| crystal | space group | case | theory | remark | result | measured |
|---|---|---|---|---|---|---|
| hexagonal magnesium diboride | - | - | PET-OMAD-S (machine-learned potential) | - | arithmetic mean of the Voigt and Reuss shear moduli 121.8 GPa; modulus of elasticity (Hill average) 288.6 GPa; elastic tensor component C11 442.8 GPa; elastic tensor component C12 77.49 GPa; elastic tensor component C13 16.25 GPa; elastic tensor component C33 305.4 GPa | shear modulus 115.3 GPa (ceramic, resonant ultrasound spectroscopy), Young's modulus 385 GPa (single crystal, 60 mN load, inclusion grains in sintered sample, nanoindentation) |
| monoclinic zirconium diselenide | P2₁/c | - | rVV10 | - | arithmetic mean of the Voigt and Reuss shear moduli 27.78 GPa; modulus of elasticity (Hill average) 70.44 GPa; Poisson's ratio from the Hill-averaged bulk and shear moduli 0.268; longitudinal acoustic velocity (polycrystalline average) 3.932 km s⁻¹; shear sound speed (polycrystalline) 2.214 km s⁻¹ | - |
| cubic Ti₃Ag | Pm3̄m | - | EAM (force field) | - | arithmetic mean of the Voigt and Reuss shear moduli 30.96 GPa; modulus of elasticity (Hill average) 84.27 GPa; elastic tensor component C11 120.1 GPa; elastic tensor component C12 91.22 GPa; elastic tensor component C44 51.28 GPa; Poisson's ratio from the Hill-averaged bulk and shear moduli 0.361 | - |
| Li2CrCoP2 | P-4m2 | - | PET-OMat-S (machine-learned potential) | - | arithmetic mean of the Voigt and Reuss shear moduli 38.73 GPa; modulus of elasticity (Hill average) 95.86 GPa; elastic tensor component C11 116.9 GPa; elastic tensor component C12 25.05 GPa; elastic tensor component C13 40.50 GPa; elastic tensor component C33 101.7 GPa | - |
| monoclinic ordered AlP₀.₇₅As₀.₂₅ | Cm | - | PET-OMat-S (machine-learned potential) | - | arithmetic mean of the Voigt and Reuss shear moduli 44.57 GPa; modulus of elasticity (Hill average) 112.5 GPa; Poisson's ratio from the Hill-averaged bulk and shear moduli 0.263; calculated Vickers hardness (empirical relation) 6.730 GPa; longitudinal acoustic velocity (polycrystalline average) 7.212 km s⁻¹; shear sound speed (polycrystalline) 4.092 km s⁻¹ | - |
| hexagonal CoCu | P6̄m2 | - | SevenNet-0 (machine-learned potential) | - | arithmetic mean of the Voigt and Reuss shear moduli 48.11 GPa; modulus of elasticity (Hill average) 129.8 GPa; elastic tensor component C11 226.9 GPa; elastic tensor component C12 132.1 GPa; elastic tensor component C13 85.81 GPa; elastic tensor component C33 231.3 GPa | - |
| trigonal HfSSe | P3m1 | - | PBE+D3(BJ) | - | arithmetic mean of the Voigt and Reuss shear moduli 27.57 GPa; modulus of elasticity (Hill average) 66.67 GPa; elastic tensor component C11 132.7 GPa; elastic tensor component C12 25.67 GPa; elastic tensor component C13 8.64 GPa | - |
| tetragonal ordered Ba₀.₅Sr₀.₅VO₃ | P4/mmm | - | PET-OMat-S (machine-learned potential) | - | arithmetic mean of the Voigt and Reuss shear moduli 69.58 GPa; modulus of elasticity (Hill average) 182.0 GPa; elastic tensor component C11 212.7 GPa; elastic tensor component C12 134.6 GPa; elastic tensor component C13 128.9 GPa; elastic tensor component C33 212.8 GPa | - |
| monoclinic ordered RuSn₀.₅Si₀.₅ | P2₁ | - | MACE-MPA-0 (machine-learned potential) | - | arithmetic mean of the Voigt and Reuss shear moduli 79.74 GPa; modulus of elasticity (Hill average) 204.7 GPa | - |
| KLaSn2O6 | P4/mmm | - | DFT (PBEsol) | - | arithmetic mean of the Voigt and Reuss shear moduli 87.67 GPa; modulus of elasticity (Hill average) 221.7 GPa; elastic tensor component C11 293.6 GPa; elastic tensor component C12 77.24 GPa; elastic tensor component C13 92.67 GPa | - |
| Lu2AsPO8 | I-4m2 | - | DFT (PBEsol) | - | arithmetic mean of the Voigt and Reuss shear moduli 70.57 GPa; modulus of elasticity (Hill average) 184.1 GPa; elastic tensor component C11 282.5 GPa; elastic tensor component C12 46.07 GPa; elastic tensor component C13 103.8 GPa | - |
| orthorhombic MnNbGa₂ | Pmn2₁ | - | PET-OMat-S (machine-learned potential) | not the ground state | arithmetic mean of the Voigt and Reuss shear moduli 43.56 GPa; modulus of elasticity (Hill average) 117.5 GPa | - |
| hexagonal boron arsenide | P6₃mc | on the lattice of BP | GFN1-xTB (tight binding) | - | arithmetic mean of the Voigt and Reuss shear moduli 149.9 GPa; modulus of elasticity (Hill average) 372.2 GPa; elastic tensor component C11 460.8 GPa; elastic tensor component C12 145.4 GPa; elastic tensor component C13 100.2 GPa | unstrained BAs (cubic, F-43m): shear modulus 128 GPa, Young's modulus 388 GPa (single crystal) |
| trigonal ZrNb₄TaN₆ | P3m1 | - | PET-OMat-S (machine-learned potential) | - | arithmetic mean of the Voigt and Reuss shear moduli 84.31 GPa; modulus of elasticity (Hill average) 228.5 GPa; elastic tensor component C11 364.8 GPa; elastic tensor component C12 193.3 GPa; elastic tensor component C13 229.8 GPa; elastic tensor component C33 327.8 GPa | - |
| rhombohedral gallium(II) sulfide | R3̄m | - | DFT-LDA | - | arithmetic mean of the Voigt and Reuss shear moduli 23.96 GPa; modulus of elasticity (Hill average) 59.19 GPa; elastic tensor component C11 114.3 GPa; elastic tensor component C12 30.79 GPa; elastic tensor component C13 12.38 GPa | - |
| SnSi5 | P3m1 | - | GFN1-xTB (tight binding) | - | arithmetic mean of the Voigt and Reuss shear moduli 37.00 GPa; modulus of elasticity (Hill average) 95.49 GPa; elastic tensor component C11 128.8 GPa; elastic tensor component C12 49.13 GPa; elastic tensor component C13 44.00 GPa; elastic tensor component C33 153.0 GPa | - |
| trigonal ordered In₀.₅Ga₀.₅N | P3m1 | on the lattice of InAlN2 | DFT-LDA | - | arithmetic mean of the Voigt and Reuss shear moduli 71.76 GPa; modulus of elasticity (Hill average) 191.6 GPa; elastic tensor component C11 290.3 GPa; elastic tensor component C12 141.2 GPa; elastic tensor component C13 130.9 GPa | - |
| wurtzite aluminum phosphide | - | - | r2SCAN meta-GGA | - | arithmetic mean of the Voigt and Reuss shear moduli 50.61 GPa; modulus of elasticity (Hill average) 128.1 GPa; E − EZB 5.15 meV per atom; Poisson's ratio from the Hill-averaged bulk and shear moduli 0.265; calculated Vickers hardness (empirical relation) 7.643 GPa | AlP (F-43m): microindentation hardness 5.5 GPa |
| 3C-gallium phosphide | - | - | r2SCAN meta-GGA | - | arithmetic mean of the Voigt and Reuss shear moduli 56.02 GPa; modulus of elasticity (Hill average) 139.3 GPa; elastic tensor component C11 143.0 GPa; elastic tensor component C12 64.12 GPa; elastic tensor component C44 70.85 GPa | shear modulus 55.3 GPa (isotropic average of measured elastic constants), Young's modulus 142.9 GPa (zincblende, isotropic polycrystal average), C11 142 GPa (cubic, single crystal, 298 K), C12 62 GPa (zincblende, 300 K), C44 71.6 GPa (zincblende) |
| rhombohedral Cu₂TiWO₆ | R3 | - | PET-OMAD-S (machine-learned potential) | doubtful | arithmetic mean of the Voigt and Reuss shear moduli 63.50 GPa; modulus of elasticity (Hill average) 173.8 GPa; elastic tensor component C11 346.0 GPa; elastic tensor component C12 195.5 GPa; elastic tensor component C13 161.9 GPa; elastic tensor component C33 272.6 GPa | - |
| GaLuO3 | R3 | on the lattice of GaScO3 | DFT (PBEsol) | - | arithmetic mean of the Voigt and Reuss shear moduli 74.37 GPa; modulus of elasticity (Hill average) 199.4 GPa; elastic tensor component C11 375.2 GPa; elastic tensor component C12 183.2 GPa; elastic tensor component C13 130.2 GPa; elastic tensor component C33 275.5 GPa | - |
| vacancy-ordered double perovskite cesium hexachlorostannate | - | - | PET-MAD-S 1.6 (machine-learned potential) | - | arithmetic mean of the Voigt and Reuss shear moduli 6.97 GPa; modulus of elasticity (Hill average) 17.40 GPa; elastic tensor component C11 18.47 GPa; elastic tensor component C12 8.01 GPa; elastic tensor component C44 8.45 GPa; Poisson's ratio from the Hill-averaged bulk and shear moduli 0.248 | - |
| orthorhombic ordered In₀.₅Al₀.₅As₀.₅P₀.₅ | Pmm2 | - | PET-OMat-S (machine-learned potential) | - | arithmetic mean of the Voigt and Reuss shear moduli 34.38 GPa; modulus of elasticity (Hill average) 87.33 GPa; Poisson's ratio from the Hill-averaged bulk and shear moduli 0.270; calculated Vickers hardness (empirical relation) 5.191 GPa; longitudinal acoustic velocity (polycrystalline average) 5.133 km s⁻¹; shear sound speed (polycrystalline) 2.881 km s⁻¹ | - |
| rhombohedral Lu₄Ti₃O₁₂ | R3̄ | - | SevenNet-0+D3(BJ) (machine-learned potential) | - | arithmetic mean of the Voigt and Reuss shear moduli 86.07 GPa; modulus of elasticity (Hill average) 218.1 GPa; elastic tensor component C11 347.9 GPa; elastic tensor component C12 171.3 GPa; elastic tensor component C13 103.0 GPa; elastic tensor component C33 142.5 GPa | - |